Computed values

Formula & Space group & System & Method & Remark & Result & experimental value \\
\hline
Ca₂Ni₅Ga & P3̄m1, no. 164 & element: Ni & PET-OMat, harmonic (on a structure that the potential relaxed and DFT didn't) & - & lowest optical phonon at Γ (negative if imaginary) by a learned potential 44 cm⁻¹; highest phonon at Γ without the LO shift by a learned potential 283 cm⁻¹; lowest phonon among the waves that double the cell (negative if imaginary) by a learned potential 29 cm⁻¹; most imaginary phonon (negative, or 0 if there is none) by a learned potential 0 cm⁻¹; top of the phonon spectrum by a learned potential 312 cm⁻¹; mean phonon frequency by a learned potential 169 cm⁻¹ & - \\
VPt₂ & Cmcm, no. 63 & - & DFT-r2SCAN & - & volume 14.5 Å³ per atom & VPt2 (Immm): volume 14.39 Å³/atom (diffraction) \\
Ca₃ZnMn₂N₄ & P3m1, no. 156 & - & r²SCAN+rVV10 & - & formation energy -0.76 eV per atom & - \\
U₅C₂S₂ & R3̄m, no. 166 & - & DFT-r2SCAN & the magnetic order is undecided & largest atomic moment 2.14 μB; magnetisation 0.00 T; size of the spin polarisation at Fermi level 0.0 %; lead of parallel spins over the best other order -4 meV per magnetic atom & - \\